Computed values

compound; symmetry; method; bulk elastic modulus [GPa]; observed
Zr5Ge2Si; I4/mcm; DFT-r2SCAN; 130; -
Ni10Pd5In5N3; P4/mmm; DFT-r2SCAN; 178; -
CrFeCo3RhSi2; Pmm2; DFT-r2SCAN; 231; -
LiBeSb; F-43m; DFT-r2SCAN; 58; -
ScHf6N8; Fm-3m; r2SCAN+rVV10; 259; -
orthorhombic MgSiN2; -; DFT (LDA); 188; bulk modulus 184 GPa (powder)
V5S8; C2/m; DFT-r2SCAN; 55; -
TlZnRhSe3; R3m; DFT-r2SCAN; 64; -
LaSc3TaCN4; C2/m; DFT-r2SCAN; 157; -
Sn3Se4; R-3m; r2SCAN+rVV10; 39; -
chalcopyrite AgGaSe2; -; r2SCAN+rVV10; 60; bulk modulus 59.8 GPa (chalcopyrite)
BiO2; C2/c; DFT-r2SCAN; 79; -
CaAu3Si; P4/nmm; DFT-r2SCAN; 94; -
GdSeI; Pmmn; r2SCAN+rVV10; 20; -
Lu6Y4Te15; R-3c; r2SCAN+D4; 50; -
La8Mg3AgSi8; P4/m; DFT-r2SCAN; 65; -
TaGa2Al; I-4m2; r2SCAN+rVV10; 149; -
Nd2Ir2O7; Fd-3m; DFT-r2SCAN; 201; -
HfVSi2; Pbam; DFT-r2SCAN; 164; -
Ge2Si; Pmma; DFT-r2SCAN; 80; -
Mg4Co7P6; Im-3m; DFT-r2SCAN; 163; -
Re3GeAs6; I4/mmm; r2SCAN+rVV10; 182; -
Ag4PbMg13In2Te20; P1; r2SCAN+rVV10; 34; -
La3As2Cl2; R-3m; r2SCAN+D4; 30; -